CaMgSn [P2_1/m] | r²SCAN | volume 26.9 Å³ per atom; vs experiment: CaMgSn (Pnma): volume = 26.68 Å³/atom (diffraction)
LaCuO3 [P2_1/c] | r²SCAN | volume 15.0 Å³ per atom; vs experiment: LaCuO3 (P4/mmm): volume = 11.59 Å³/atom (diffraction)
Gd2RhAu [Amm2] | r²SCAN | volume 23.0 Å³ per atom
Pb2BrF3 [C2/m] | r²SCAN | volume 20.5 Å³ per atom
SrHg2F8 [I422] | r²SCAN | volume 16.6 Å³ per atom
Mg2Pd3Zn4 [C2/m] | r²SCAN | volume 14.8 Å³ per atom
Hf4VZn3 [P4/mmm] | r²SCAN | volume 17.9 Å³ per atom
Ca2Cu15Ga2 [R-3m] | r²SCAN | volume 13.8 Å³ per atom
CsCdP3O9 [Pnma] | r²SCAN | volume 16.4 Å³ per atom; vs experiment: volume = 16.21 Å³/atom (diffraction)
Rb3Hg2Cl7 [I4/mmm] | r2SCAN+rVV10 | volume 30.3 Å³ per atom
La2Pd9Ag [P4/mmm] | r²SCAN | volume 17.6 Å³ per atom
YScMo2 [P4mm] | r²SCAN | volume 21.2 Å³ per atom